Computed values

PET-MAD-S 1.6+D3(BJ) (machine-learned potential) run on YHBrI (space group P-3m1) finished: C44 = 7.57 GPa, VRH Poisson's ratio = 0.235
SevenNet-0+D3(BJ) (machine-learned potential) run on CdSiCl6 (space group R-3, rhombohedral) finished: C44 = 11.14 GPa, VRH Poisson's ratio = 0.303, longitudinal wave velocity of the polycrystalline aggregate = 3.778 km/s, polycrystalline transverse sound velocity = 2.008 km/s, θ_D from elastic constants = 237.1 K
PBEsol run on BaNi3Si (space group P4/nmm, tetragonal), same cell size and shape as BaAu3Si finished: C44 = 20.68 GPa, largest local spin magnetic moment μ_spin = 0.180 Bohr magnetons
EAM (force field) run on Co3Pd2 (space group P4/mmm, tetragonal) finished: C44 = 96.45 GPa, VRH Poisson's ratio = 0.352, longitudinal wave velocity of the polycrystalline aggregate = 5.167 km/s, polycrystalline transverse sound velocity = 2.470 km/s, θ_D from elastic constants = 353.7 K
r2SCAN+rVV10 run on Li2ReCl6 (space group P-31m), on the lattice of Li2ReBr6 finished: C44 = 1.57 GPa, largest local spin magnetic moment μ_spin = 2.100 Bohr magnetons, VRH Poisson's ratio = 0.091
PBEsol run on YSn3 (space group Pm-3m), on the lattice of USn3 finished: C44 = 44.48 GPa, VRH Poisson's ratio = 0.354, longitudinal wave velocity of the polycrystalline aggregate = 3.982 km/s, polycrystalline transverse sound velocity = 1.893 km/s, θ_D from elastic constants = 221.6 K; vs expt.: unstrained YSn3 (Pm-3m): Debye temperature 210 K (calorimetric)
MACE-MPA-0 (machine-learned potential) run on BaMgSi (space group P6_3/mmc, hexagonal) finished: C44 = 24.43 GPa, VRH Poisson's ratio = 0.269, longitudinal wave velocity of the polycrystalline aggregate = 4.233 km/s, polycrystalline transverse sound velocity = 2.380 km/s, θ_D from elastic constants = 254.4 K
PBEsol run on MgHgPb2P4 (space group I-4, tetragonal) finished: C44 = 31.99 GPa, VRH Poisson's ratio = 0.317, longitudinal wave velocity of the polycrystalline aggregate = 3.792 km/s, polycrystalline transverse sound velocity = 1.962 km/s, θ_D from elastic constants = 219.7 K
PET-MAD-S 1.6 (machine-learned potential) run on Ta3In2Te6 (space group R32, rhombohedral) finished: C44 = 11.59 GPa, VRH Poisson's ratio = 0.296, longitudinal wave velocity of the polycrystalline aggregate = 2.765 km/s, polycrystalline transverse sound velocity = 1.490 km/s, θ_D from elastic constants = 161.0 K
SevenNet-l3i5 (machine-learned potential) run on MnFe6Co (space group P4/mmm, tetragonal) finished: C44 = 112.3 GPa, VRH Poisson's ratio = 0.293, longitudinal wave velocity of the polycrystalline aggregate = 5.036 km/s, polycrystalline transverse sound velocity = 2.726 km/s, θ_D from elastic constants = 401.9 K
PET-MAD-S 1.6 (machine-learned potential) run on Ga7AlP2Sb6 (space group R3m, rhombohedral) finished: C44 = 30.64 GPa, VRH Poisson's ratio = 0.248, Vickers hardness H_V from an empirical formula = 4.991 GPa, longitudinal wave velocity of the polycrystalline aggregate = 4.410 km/s, polycrystalline transverse sound velocity = 2.551 km/s, θ_D from elastic constants = 282.0 K
PBEsol run on Mn23Si6 (space group Fm-3m, cubic), under 1.5 GPa pressure finished: C44 = 120.3 GPa, largest local spin magnetic moment μ_spin = 3.313 Bohr magnetons, VRH Poisson's ratio = 0.291, longitudinal wave velocity of the polycrystalline aggregate = 6.792 km/s, polycrystalline transverse sound velocity = 3.690 km/s, θ_D from elastic constants = 545.9 K
PET-OMat-S (machine-learned potential) run on Ni4PtAl5 (space group P4/mmm, tetragonal) finished: C44 = 105.7 GPa, VRH Poisson's ratio = 0.332, longitudinal wave velocity of the polycrystalline aggregate = 5.733 km/s, polycrystalline transverse sound velocity = 2.873 km/s, θ_D from elastic constants = 412.7 K
SG4 run on ZnIn2PbAs4 (space group I-42m, tetragonal) finished: C44 = 33.50 GPa, VRH Poisson's ratio = 0.306, longitudinal wave velocity of the polycrystalline aggregate = 3.808 km/s, polycrystalline transverse sound velocity = 2.012 km/s, θ_D from elastic constants = 222.7 K
MACE-MPA-0 (machine-learned potential) run on MoCu3Co2 (space group P-6m2, hexagonal) finished: C44 = 43.94 GPa, VRH Poisson's ratio = 0.366, longitudinal wave velocity of the polycrystalline aggregate = 5.181 km/s, polycrystalline transverse sound velocity = 2.384 km/s, θ_D from elastic constants = 346.2 K
AM05 run on RbLiRhF6 (space group P312) finished: C44 = 8.41 GPa, largest local spin magnetic moment μ_spin = 0.649 Bohr magnetons, VRH Poisson's ratio = 0.323, longitudinal wave velocity of the polycrystalline aggregate = 3.179 km/s, polycrystalline transverse sound velocity = 1.625 km/s, θ_D from elastic constants = 211.0 K
r2SCAN run on SrMg2La (space group Fm-3m, cubic) finished: C44 = 27.22 GPa, VRH Poisson's ratio = 0.238, longitudinal wave velocity of the polycrystalline aggregate = 3.846 km/s, polycrystalline transverse sound velocity = 2.256 km/s, θ_D from elastic constants = 229.9 K
PET-OMat-S (machine-learned potential) run on Mn2Fe3Co2Ni3 (space group P4/mmm, tetragonal) finished: C44 = 136.6 GPa, VRH Poisson's ratio = 0.185, longitudinal wave velocity of the polycrystalline aggregate = 5.348 km/s, polycrystalline transverse sound velocity = 3.324 km/s, θ_D from elastic constants = 491.2 K
MACE-MPA-0 (machine-learned potential) run on Be2STe (space group I-42d) finished: C44 = 55.12 GPa, VRH Poisson's ratio = 0.227, longitudinal wave velocity of the polycrystalline aggregate = 5.776 km/s, polycrystalline transverse sound velocity = 3.433 km/s, θ_D from elastic constants = 425.4 K
LDA run on Ni2Ir4GaAl (space group P4/mmm, tetragonal) (remark: doubtful) finished: C44 = 180.3 GPa, VRH Poisson's ratio = 0.363, longitudinal wave velocity of the polycrystalline aggregate = 5.005 km/s, polycrystalline transverse sound velocity = 2.322 km/s, θ_D from elastic constants = 334.4 K
PET-OMat-S (machine-learned potential) run on Co2AgGe4 (space group R-3m) finished: C44 = 38.10 GPa, VRH Poisson's ratio = 0.323, longitudinal wave velocity of the polycrystalline aggregate = 4.600 km/s, polycrystalline transverse sound velocity = 2.350 km/s, θ_D from elastic constants = 309.8 K
Stillinger-Weber (force field) run on Cd7HgS6Se2 (space group P3m1, trigonal) finished: C44 = 33.21 GPa, VRH Poisson's ratio = 0.245, longitudinal wave velocity of the polycrystalline aggregate = 4.451 km/s, polycrystalline transverse sound velocity = 2.586 km/s, θ_D from elastic constants = 289.9 K
r2SCAN run on In2BiAs (space group P-4m2, tetragonal), same cell size and shape as In2BiSb finished: C44 = 23.10 GPa, VRH Poisson's ratio = 0.210, longitudinal wave velocity of the polycrystalline aggregate = 2.987 km/s, polycrystalline transverse sound velocity = 1.809 km/s, θ_D from elastic constants = 178.8 K
PET-OMat-S (machine-learned potential) run on Ag3Ni (space group P4/mmm, tetragonal) finished: C44 = 53.50 GPa, VRH Poisson's ratio = 0.382, longitudinal wave velocity of the polycrystalline aggregate = 3.764 km/s, polycrystalline transverse sound velocity = 1.645 km/s, θ_D from elastic constants = 219.9 K